Calculated properties

Crystal	Symmetry	System	experimental value	Method	Remark	Result
ordered Mg0.5Cd0.25Zn0.25O	P4mm	-	-	DFT (PBEsol)	-	electron effective mass 0.24 m_e
Ti2MnOs intermetallic	Fm-3m	at 3 GPa	-	SevenNet-0 (machine-learned potential)	-	volume per atom 13.9 Å³ per atom
orthorhombic ZnCl2	-	-2.4% uniaxial strain along [010]	-	DFT (PBEsol)	-	E_strained − E_unstrained 0.569 meV/atom; uniaxial stress (tension positive) -0.178 GPa
B1 HfN	-	-	volume 11.53 Å³/atom (diffraction)	DFT (PBE)	-	volume per atom 11.8 Å³ per atom
MnP-type IrSi	Pnma	+6.75% shear strain between [100] and [010]	-	DFT (PBE)	-	lowest Γ-point phonon frequency excluding acoustic modes (imaginary reported as negative) 77.73 cm-1
tungsten phosphide (W3P)	I-42m	-	a = 9.858, c = 4.8 Å (α-V3S type)	DFT (r2SCAN)	-	crystal density 16.59 g/cm^3; mean distance to the closest neighbouring atom 2.463 Å; cell length a 9.833 Å; cell parameter along the c axis 4.825 Å; avg. 1NN shell distance (W site) 2.856 Å
wurtzite GaAs	-	+1.5% uniaxial strain along [0001]	GaAs (P63mc): highest zone-centre phonon 267 cm⁻¹ (nanostructure, Raman scattering at room temperature)	bond-order (force field)	without LO-TO splitting	maximum zone-center phonon frequency (no LO-TO splitting) 306 cm-1
φ-AgIn2	-	-0.8% biaxial strain in the (001) plane	unstrained AgIn2 (C16, I4/mcm): band gap 0 eV (a metal, no gap)	DFT (PBE)	-	computed VBM–CBM gap 0.00 eV
W2SSe3	P3m1	-	-	r2SCAN+rVV10	-	computed minimum direct band gap 1.437 eV
Ba3Sn2O7	I4/mmm	-	-	MACE-MPA-0+D3(BJ) (machine-learned potential)	-	lowest Γ-point phonon frequency excluding acoustic modes (imaginary reported as negative) 69.34 cm-1
ReVS2Se2	P3m1	-	-	PBE+D3(BJ)	-	crystal density 7.292 g/cm^3; mean distance to the closest neighbouring atom 2.406 Å; cell length a 3.255 Å; cell parameter along the c axis 11.40 Å; avg. NN distance at the Re site (6 neighbors) 2.451 Å
BaCdAsF	P4/nmm	-	-	DFT-LDA	-	lowest Γ-point phonon frequency excluding acoustic modes (imaginary reported as negative) 62.95 cm-1
Li7NbO6	R3	-	-	DFT (PBEsol)	-	crystal density 3.078 g/cm^3; mean distance to the closest neighbouring atom 1.921 Å; cell length a 5.527 Å; cell parameter along the c axis 14.53 Å; avg. NN distance at the Nb site (6 neighbors) 2.005 Å
Fe2Co2Pt intermetallic	I4mm	-	-	DFT (PBE)	doubtful: it includes the strain energy of another functional's geometry	formation energy per atom -0.04 eV/atom
ScBiIn2O6	P-3m1	on the lattice of YBiIn2O6	-	DFT (PBEsol)	-	mean distance to the closest neighbouring atom 2.171 Å; avg. NN distance at the Sc site (6 neighbors) 2.276 Å
SnSi4CGe4	Cm	-	-	SCAN	doubtful: it includes the strain energy of another functional's geometry	formation energy per atom 0.21 eV/atom
copper cadmium aluminum oxide (CuCdAlO3)	P3m1	at 8 GPa	-	DFT (PBEsol)	-	computed VBM–CBM gap 0.00 eV
Li3TaSe2Te2	F-43m	-	-	DFT (PBE)	doubtful	electron effective mass 1.65 m_e
Cd3ICl5	-	two-dimensional (2D) nanosheet	-	DFT (PBE)	-	computed VBM–CBM gap 3.61 eV
Ga2Ge2S5	-	two-dimensional (2D) nanosheet	-	DFT (PBE)	-	electron work function 5.38 eV
ordered Sr0.5Ca0.5RuO3	Imm2	+1.5% uniaxial strain along [100]	-	SevenNet-l3i5 (machine-learned potential)	-	volume per atom 12.3 Å³ per atom
CoNiGeSi	Pm	-1% biaxial strain in the (001) plane	-	DFT (PBE)	-	volume per atom 12.7 Å³ per atom
TaVC2	P4/mmm	-	-	DFT (PBE)	-	volume per atom 10.2 Å³ per atom
18R-ZnS	-	-1% uniaxial strain along [0001]	unstrained ZnS (10-layer polytype, P63mc): volume 19.76 Å³/atom (diffraction)	PET-MAD-S 1.6 (machine-learned potential)	-	volume per atom 19.5 Å³ per atom